Simulation summary

Calculations on ZnWO4 in P2/c with WC yield a computed minimum vertical band gap of 2.863 eV.
With GFN1-xTB (tight binding), we obtain for gallium monoarsenide an atomic volume of 24.1 Å³/atom. Measurements on GaAs (F-43m) find a volume of 22.59 Å³/atom (diffraction).